Simulation summary

At the revM11 level, Cu₄ZrSnTe₆ (#8) shows a theoretical smallest direct gap of 4.541 eV.
According to hybrid DFT (HSE06), CuGaSnSe₄ (#74) (at the lattice parameters of CuAlSnSe₄) has a theoretical smallest direct gap of 1.012 eV and a median energy of the optical transitions of 4.604 eV.
At the hybrid DFT (HSE06) level, RbAlAsH (#186) shows a theoretical smallest direct gap of 2.947 eV, a shear modulus (Hill average) of 24.28 GPa, a Young's modulus (Hill average) of 59.58 GPa, an elastic constant C11 of 82.33 GPa, an elastic constant C12 of 29.04 GPa and an elastic constant C13 of 15.85 GPa.
According to hybrid DFT (HSE06), indium beta-alumina (InAl₁₁O₁₇) ((101̄0) biaxial strain, ε∥ = +2%, ε⊥ = 0) has a theoretical smallest direct gap of 4.846 eV.
At the hybrid DFT (HSE06) level, Cs2SnO2 (P-1) (on the lattice of Cs2PbO2) shows a theoretical smallest direct gap of 2.303 eV.
According to DSH, Rb₂CaSe₂O₈ (#166) (-2.25% (0001) biaxial strain) has a theoretical smallest direct gap of 8.630 eV.
According to mBJ, InNbO4 (P2/c) (+1.6% uniaxial strain along [100], other dimensions held) has a theoretical smallest direct gap of 4.288 eV.
At the hybrid DFT (HSE06) level, SrAl₂HfO₆ (#155) shows a theoretical smallest direct gap of 5.332 eV.
At the hybrid DFT (HSE06) level, SrCu₃InSe₄ (#40) shows a theoretical smallest direct gap of 1.734 eV.
At the MS2 level, PbGe₂Si₅ (#25) (+2.4% [001] uniaxial strain) (remark: doubtful: the gap is so narrow that the bands may be crossed or inverted) shows a theoretical smallest direct gap of 0.570 eV.
According to mBEEF, HfZrMo₄O₁₆ (#6) has a theoretical smallest direct gap of 3.733 eV.
According to SCAN+rVV10, Pb₄MgSeTe₄ (#139) has a theoretical smallest direct gap of 1.034 eV.
According to DFT-PBEsol, Ba₃SnO₅ (#215) has a theoretical smallest direct gap of 1.259 eV.
At the HSE06+D3 level, C4Cl4S3 (P-1) (-0.75% biaxial strain in the (001) plane) shows a theoretical smallest direct gap of 3.331 eV, an energy relative to the unstrained cell of 0.206 meV/atom and a mean in-plane stress, positive in tension of -0.101 GPa.
At the hybrid DFT (HSE06) level, Li₈WSe₃O₁₆ (#3) shows a theoretical smallest direct gap of 4.375 eV and a median energy of the optical transitions of 11.59 eV.
According to DFT (LDA), C₅H₅Cl₃Ti (#11) (at 1.5 gigapascals) has a theoretical smallest direct gap of 2.500 eV.
According to QSGW, La₂AlGaO₆ (#148) has a theoretical smallest direct gap of 6.955 eV and a median energy of the optical transitions of 11.75 eV.
At the hybrid DFT (HSE06) level, CsGaSe₃ (#9) (+3% shear, axes [100] and [010]) shows a theoretical smallest direct gap of 2.901 eV, an energy relative to the unstrained cell of 0.658 meV/atom and a shear stress of 0.195 GPa. As measured, unstrained CsGaSe3 (monoclinic, one-dimensional chains with diselenide units, P21/c) has a band gap of 2.17 eV (powder, UV/vis diffuse reflectance).
At the DFT (r2SCAN) level, SnGeSi₄N₈ (#6) (-0.5% [100] uniaxial strain) shows a theoretical smallest direct gap of 3.421 eV.
According to MS-PBEl, Ag₂GeTe₃ (#36) ((100) biaxial strain, ε∥ = -4.5%, ε⊥ = 0) has a theoretical smallest direct gap of 0.232 eV.
According to TASK, CI₄ (#121) has a theoretical smallest direct gap of 1.825 eV.
According to hybrid DFT (HSE06), ZrPtSe₄ (#10) has a theoretical smallest direct gap of 1.132 eV.
According to DFT (LDA), CdSnZn₂O₄ (#44) has a theoretical smallest direct gap of 1.067 eV.
According to vdW-DF-cx, CsK2F3 (P-3m1) has a theoretical smallest direct gap of 6.115 eV.